DFT results

## Al2O3 (R-3), (11-20) surface, 7.2 Å film
RPBE results
IP: 7.1 eV

## MgZn3O4 (Cm, #8), (010) face, thickness t = 8.1 Å
DFT (LDA) results
IP: 6.2 eV

## MgCdHg3S5 (Imm2), (100) surface, 4.1 Å film
DFT (PBE) results
IP: 5.8 eV

## CrAsBr (P3m1, #156), nanosheet, 2L
rev-vdW-DF2 results
remark: doubtful
IP: 5.2 eV

## WSSe (R3m, #160), nanosheet, 1 ML
HSE06@PBE results
remark: doubtful
IP: 6.0 eV

## SrZn2N2 (P2/m, #10), (110) face, thickness t = 10.2 Å
r2SCAN+D3(BJ) results
IP: 3.3 eV

## silicon dioxide (Pna21, #33), (010) face, thickness t = 10.6 Å
DFT (PBEsol) results
IP: 8.0 eV
experimental value: SiO2 (amorphous): ionisation energy 9.4 eV

## Na2CdSnTe4 (I-42m, #121), (100) face, thickness t = 8.2 Å
DFT (LDA) results
IP: 5.6 eV

## InGa3P2As2 (Cm, #8), (010) face, thickness t = 6.0 Å
DFT (PBEsol) results
IP: 5.2 eV

## SnGeSiN4 (P21/m, #11), (010) face, thickness t = 4.7 Å
DFT (PBE) results
IP: 5.6 eV

## Sn2S3Se (Pm, #6), nanosheet, 1 ML
r2SCAN+rVV10 results
remark: doubtful
IP: 6.6 eV

## BiSb3Se4Te2, nanosheet
PBE0@PBE results
IP: 6.3 eV

## hexagonal trisodium bismuthide (P63/mmc, #194), (0001) face, thickness t = 4.8 Å
DFT (PBEsol) results
IP: 2.8 eV

## 2H-SnS2 (P-3m1), sheet, 4 layers
PBE+D3(BJ) results
IP: 6.6 eV
experimental value: SnS2 (P-3m1): ionisation energy 6.44 eV (single crystal, 300 K, slight surface contamination, possible band bending, XPS)

## GeSe2, neutral Se-on-Ge antisite in a sheet, 36-atom cell
DFT (PBE) results
IP: 5.6 eV

## Ba2AgAuBi2 (P-6m2, #187), (11-20) face, thickness t = 5.0 Å
DFT (PBE) results
IP: 3.6 eV

## stannic oxide (P3121, #152), (0001) face, thickness t = 12.5 Å
DFT (PBEsol) results
IP: 7.3 eV
experimental value: SnO2 (P42/mnm): ionisation energy 8.6 eV

## aluminium antimonide, (110) face, thickness t = 4.4 Å
DFT (PBE) results
IP: 5.1 eV
experimental value: ionisation energy 5.22 eV ((110) face)

## germanium(II) sulfide, nanosheet
DFT (PBEsol) results
IP: 4.5 eV

## Cd2HgS2Te (P3m1, #156), (11-20) face, thickness t = 4.3 Å
SCAN results
IP: 5.8 eV

## Bi2InSbTe6 (Cm, #8), nanosheet, 1 ML
PBE+D3(BJ) results
remark: doubtful
IP: 5.2 eV

## hexagonal H2CdO2, nanosheet, 3L
HSE06@PBE results
IP: 5.6 eV

## AlTaO4 (C2/m), (001) surface, 18.6 Å film
DFT (PBE) results
IP: 6.8 eV

## germanium(II) iodide (R-3m, #166), nanosheet, 2L
PBE0@PBE results
IP: 6.5 eV